Computed values

With LDA, we obtain for the (11-20) surface of Li2IrReO6 (R-3) (5.1 Å film) (remark: doubtful: it includes the strain energy of another functional's geometry) a surface energy σ of 1.39 J/m2.
With GGA-PBEsol, we obtain for a (100)-oriented ordered Si₀.₅Ge₀.₅ surface (Iba2) (6.8 Å thick hydrogen-passivated film) a valence band maximum below the vacuum level of 4.20 eV.
With rev-vdW-DF2, we obtain for Ge4Se3S (R3m) a harmonic mean of the directional hole effective masses of 0.135 m_e, a G_VRH of 25.60 GPa, an isotropic Young's modulus in the Voigt–Reuss–Hill (VRH) scheme of 63.43 GPa, an elastic stiffness constant C11 of 96.80 GPa, an elastic stiffness constant C12 of 25.89 GPa and an elastic stiffness constant C13 of 27.12 GPa.
Calculations on a (001)-oriented rock salt TiC surface (Fm3̄m) (8.6 Å thick) with GGA-PBE yield an E_vac − EF of 4.42 eV. As measured, it has a work function of 3.8 eV ((001) face, experiment quoted from Oshima et al.).
With SevenNet-l3i5 (machine-learned potential), we obtain for Zn₂Ge₂As₃P (C2) a compression modulus of 66 GPa.
With SevenNet-l3i5 (machine-learned potential), we obtain for a neutral Zn antisite on the Cd site in ordered Cd₀.₅Zn₀.₅O (P4̄m2) (vs. pure elements, 32 atoms/cell) a formation energy of -0.77 eV.
Calculations on F substituting for O in anti-CdCl2-type Cs2O (R-3m) (under +2% of biaxial strain in the (0001) plane, 14.3% F) with HSE06 (remark: doubtful: the k-mesh, or the interpolation on it, may be too coarse) yield a computed maximum gap around the Fermi energy of 0.875 eV and a total spin moment ms of the cell of 1 μ_B. As measured, undoped Cs2O (R-3m) has a band gap of 2.0 eV (approximate).
With rev-vdW-DF2, we obtain for Sb₃Ga₃P₂As₄ (Cm) a heat of formation of -0.06 eV per atom.
With GGA-PBE, we obtain for a (111)-oriented K₂PdCl₆ surface (Fm3̄m) (5.7 Å thick) a surface energy σ of 0.06 J/m2.
With r²SCAN+SOC, we obtain for a neutral Lu-on-Al antisite (12-fold site) in LuThAl6 (P-6m2) (24-atom cell) a DOS near EF (about ±0.4 eV) of 0.374 states/eV per atom.
Calculations on the (100) surface of MnP-type NiSi (Pnma) (10.2 Å film) with PBE+D2 (remark: doubtful: it includes the strain energy of another functional's geometry) yield a surface energy σ of 2.67 J/m2.
With HSE06@PBE, we obtain for the (001) surface of Al4GeO8 (C2/m) (22.8 Å film) a computed band gap of 3.69 eV.
Calculations on Hf₄NbC₃N₂ (Imm2) with rSCAN yield a computed band gap of 0.00 eV.
With SCAN, we obtain for GaAlNP (P3m1) (remark: doubtful: it includes the strain energy of another functional's geometry) a heat of formation of -0.61 eV per atom.
Calculations on the neutral Te vacancy in ordered GaTe₀.₅Se₀.₅ (P6̄m2) (vs. pure elements, 32 atoms/cell) with LDA (remark: doubtful: it includes the strain energy of another functional's geometry) yield a formation energy of 2.36 eV.
With GGA-PBEsol, we obtain for TaNbVC₂N (Pm) a heat of formation of -0.44 eV per atom.
With PBE+D3(BJ), we obtain for WMo₃SeS₅Te₂ (Pm) a conduction-band effective mass of 0.68 m_e.
With r²SCAN, we obtain for MoN (P6₃/mmc) (remark: doubtful: it includes the strain energy of another functional's geometry) a heat of formation of -0.50 eV per atom. In the lab, MoN (phase not stated) shows a formation enthalpy of -70 kJ/mol, or -0.363 eV/atom.
Calculations on Sc₃AlInN₅ (P2/m) with LAK (remark: doubtful: it includes the strain energy of another functional's geometry) yield an E_mix (ref. Sc₃In₂N₅ and Sc₃Al₂N₅, both R3̄m) of 49.71 meV per atom.
With GGA-PBE, we obtain for a (110)-oriented VNbN₂ surface (Cmc2₁) (11.8 Å thick) (remark: doubtful: it includes the strain energy of another functional's geometry) a surface energy σ of 2.78 J/m2.
Calculations on P substituting for As (site 1 of 4) in NbMo3As4 (Pm) (under -1% of biaxial strain in the (001) plane (on the ordered crystal's own axes), 1 in 16) with GGA-PBEsol yield a substitutional energy of -0.71 eV.
With r²SCAN, we obtain for a (110)-oriented L21 Ru₂TiSn surface (4.4 Å thick) (remark: doubtful) a DOS near EF (about ±0.2 eV) of 0.730 states/eV per atom.
With GGA-PBEsol, we obtain for R8 Ge (R-3) a DOS near EF (about ±0.4 eV) of 0.148 states/eV per atom.
Calculations on a (010)-oriented W₂Mo surface (Fmmm) (6.7 Å thick) with LDA yield an E_vac − EF of 4.81 eV.